Computed values

At the BEEF-vdW level, orthorhombic V₆CrRu (#65) (pressurized to 10 GPa) shows a calculated energy band gap of 0.00 eV.

According to HSE06, tetragonal Ti₂Fe₂Ir₂SnAl (#115) (-3% axial strain along [110] at fixed cross-section) has a calculated energy band gap of 0.00 eV.

According to rev-vdW-DF2, trigonal W₂SSe₂Te (#156) has a calculated energy band gap of 0.58 eV.

According to HSE06, cubic RhFe₇ (#225) has a calculated energy band gap of 0.00 eV.

According to r2SCAN, hexagonal Sb₂Te (under uniaxial strain of -1.5% in the [112̄0] direction) has a calculated energy band gap of 0.00 eV.

According to HISS, UNi2Si2 (I4/mmm) has a calculated energy band gap of 0.00 eV. As measured, it has a band gap of 0 eV (ThCr2Si2 type, a metal, no gap).

According to HSE06, Cd2CrAl3O8 (R-3m) (+1.12% shear strain between [11-20] and [0001]) has a calculated energy band gap of 4.11 eV.

According to WC, trigonal ZnO (#156) has a calculated energy band gap of 0.66 eV. When ZnO (P63mc) is measured, the band gap is 3.2 eV (bulk).

At the HSE06+D3(BJ) level, monoclinic C₃₄H₂₄Se₂ (#15) shows a calculated energy band gap of 1.25 eV.

At the HSE06 level, orthorhombic Rb₂I₃BrF₂ (#63) (ordered Amm2 structure with 50% unlike-atom pairs) shows a calculated energy band gap of 2.32 eV.

According to HSE06, La2BiAs (P4/mmm) (at 0.5 GPa) has a calculated energy band gap of 0.00 eV.

At the N12-SX level, tetragonal Y₄CGa₂ (#139) shows a calculated energy band gap of 0.00 eV.

According to DD-r2SCANH, cubic BeZn₃Se₄ (#215) (under uniaxial strain of -1.5% in the [001] direction) has a calculated energy band gap of 3.35 eV.

At the HSE06 level, TaWV2C4 (C2/m) (on the lattice of ZrWV2C4) shows a calculated energy band gap of 0.00 eV.

At the SCAN0 level, orthorhombic SrHfSe₃ (#38) (at the lattice parameters of BaHfSe₃) shows a calculated energy band gap of 1.76 eV.

At the HSE06 level, GaAl2N2As (P3m1) (-0.75% biaxial strain in the (10-10) plane) shows a calculated energy band gap of 0.00 eV.

According to r2SCAN+rVV10, rhombohedral TiSn₂Te₆ (#148) has a calculated energy band gap of 0.00 eV.

According to M08-SO, orthorhombic CdTiO₃ (#62) (under uniaxial strain of -1.6% in the [001] direction) has a calculated energy band gap of 7.09 eV. When unstrained CdTiO3 (Pnma) is measured, the band gap is 2.8 eV (powder, diffuse reflectance).

According to HSE06+D3, monoclinic CBr₄ (#15) (pressurized to 8 GPa) has a calculated energy band gap of 3.52 eV.

According to DD-RSH-CAM, γ-Si3N4 (Fd-3m) (+3% biaxial strain in the (111) plane) has a calculated energy band gap of 4.58 eV. When unstrained Si3N4 (c (cubic), Fd-3m) is measured, the band gap is 4.8 eV.

According to BLYP, cubic Mg₆GeO₈ (#225) ((001)-plane biaxial strain: +1.6%) has a calculated energy band gap of 4.48 eV.

At the r2SCAN+SOC level, monoclinic Pd₂AlPb (#14) shows a calculated energy band gap of 0.00 eV.

According to r2SCAN+D3(BJ)-ATM+SOC, orthorhombic TaPtSi (#62) ((001)-plane biaxial strain: +0.75%) has a calculated energy band gap of 0.00 eV.

At the r2SCAN level, monoclinic LaAlSe₂ (#8) shows a calculated energy band gap of 0.59 eV.